Simulation summary

PET-OMat-S (machine-learned potential) gives LaMnRuSi2 (I-4m2) a V/N of 17.6 A^3/atom. r2SCAN gives Pd12Zr2GeSi3 (P-6) a V/N of 15.1 A^3/atom. Experiment gives MgTe (P63mc) a volume of 32.42 Å³/atom (diffraction). PET-MAD-S 1.6 (machine-learned potential) gives wurtzite magnesium telluride (P63mc, hexagonal) a V/N of 33.8 A^3/atom. PET-OMat-S (machine-learned potential) gives TiVGe2Si2 (F222) a V/N of 14.5 A^3/atom. MACE-MPA-0 (machine-learned potential) predicts that rhombohedral ordered LiTa0.5Nb0.5O3 (R3, rhombohedral) has a V/N of 11.7 A^3/atom. LDA gives monoclinic MgCd4ZnSe3S3 (Pm, monoclinic) a V/N of 24.3 A^3/atom. PET-OMat-S (machine-learned potential) predicts that tetragonal Ba4Pd8PN3Sb4 (I4mm, tetragonal) has a V/N of 22.0 A^3/atom. LDA predicts that tetragonal Au2CoSn (P4mm, tetragonal) has a V/N of 16.2 A^3/atom.